Comparing methods with experiment: volume

C8H6BrN (P-1)
- calculated, rVV10: 11.33 Å³/atom
- calculated, HSE06+D3: 11.92 Å³/atom
- calculated, PET-OMAD-S+D3(BJ) (machine-learned potential): 10.84 Å³/atom
- calculated, r2SCAN+rVV10: 11.3 Å³/atom
- calculated, r2SCAN+D3(BJ): 11.44 Å³/atom
- measured: 12.22 Å³/atom (296 K, diffraction)

LiC5H3O2N4·2H2O (P1)
- calculated, r2SCAN+rVV10: 8.89 Å³/atom
- measured: 9.40 Å³/atom (293 K, diffraction)

CsDyZnTe3 (Cmcm)
- calculated, LDA: 33.15 Å³/atom
- calculated, HSE06: 37.14 Å³/atom
- calculated, r²SCAN: 36.77 Å³/atom
- calculated, PBE: 37.59 Å³/atom
- calculated, PBE0: 37.06 Å³/atom
- measured: 35.46 Å³/atom (153 K, diffraction)

AsO2 (Pnma)
- calculated, r2SCANh: 13.87 Å³/atom
- calculated, HSE06: 14.66 Å³/atom
- calculated, HSE06+D3: 13.39 Å³/atom
- calculated, r2SCAN+rVV10: 13.39 Å³/atom
- calculated, r²SCAN: 13.95 Å³/atom
- measured: 13.63 Å³/atom (diffraction)

C22H16F6O2S2 (P-1)
- calculated, r2SCAN+rVV10: 10.28 Å³/atom
- measured: 11.29 Å³/atom (298 K, diffraction)

skutterudite RhSb3
- calculated, PBE0: 24.71 Å³/atom
- calculated, HSE06: 24.74 Å³/atom
- calculated, PBE: 25.74 Å³/atom
- calculated, PBEsol: 24.72 Å³/atom
- calculated, LDA: 24.34 Å³/atom
- measured: 24.59 Å³/atom (diffraction)

CdV2O4 (Fd-3m)
- calculated, PBE: 11.83 Å³/atom
- calculated, r²SCAN: 11.7 Å³/atom
- measured: 11.74 Å³/atom (diffraction)

K2AuP (Cmcm)
- calculated, PBE: 29.13 Å³/atom
- calculated, PBEsol: 27.31 Å³/atom
- calculated, HSE06: 28.69 Å³/atom
- calculated, PET-OMAD-S (machine-learned potential): 27.21 Å³/atom
- calculated, LDA: 25.66 Å³/atom
- measured: 27.90 Å³/atom (diffraction)

CsCl-type LuHg (Pm-3m)
- calculated, PBE: 24.43 Å³/atom
- calculated, PBEsol: 23.18 Å³/atom
- calculated, LDA: 22.35 Å³/atom
- calculated, PET-MAD-S 1.6 (machine-learned potential): 23.7 Å³/atom
- calculated, r²SCAN: 23.78 Å³/atom
- measured: 23.46 Å³/atom (diffraction)

C16H16HgN2O8S2 (P-1)
- calculated, r2SCAN+rVV10: 10.08 Å³/atom
- measured: 10.72 Å³/atom (293 K, diffraction)

RhPb2 (I4/mcm)
- calculated, MACE-MPA-0 (machine-learned potential): 22.86 Å³/atom
- calculated, PBE: 22.83 Å³/atom
- calculated, SevenNet-l3i5 (machine-learned potential): 23.02 Å³/atom
- calculated, PBEsol: 21.61 Å³/atom
- calculated, HSE06: 21.79 Å³/atom
- measured: 21.64 Å³/atom (diffraction)

FeTeBr7 (P1)
- calculated, r2SCAN+rVV10: 32.71 Å³/atom
- calculated, r2SCAN+U+rVV10: 32.94 Å³/atom
- measured: 33.42 Å³/atom (diffraction)

NaAsS2 (P21/c)
- calculated, PBEsol: 22.64 Å³/atom
- calculated, PBE0: 24.22 Å³/atom
- calculated, PBE: 24.74 Å³/atom
- calculated, HSE06: 24.19 Å³/atom
- calculated, r²SCAN: 23.65 Å³/atom
- measured: 23.13 Å³/atom (diffraction)

C15H24CrN3 (R3)
- calculated, r2SCAN+rVV10: 8.58 Å³/atom
- measured: 9.09 Å³/atom (293 K, diffraction)

ErHg (Pm-3m)
- calculated, r²SCAN: 24.39 Å³/atom
- calculated, PBE: 25.12 Å³/atom
- measured: 24.21 Å³/atom (diffraction)

NaErO2 (C2/c)
- calculated, PBE: 13.56 Å³/atom
- calculated, r²SCAN: 13.12 Å³/atom
- measured: 13.45 Å³/atom (diffraction)
- measured: 13.46 Å³/atom (diffraction)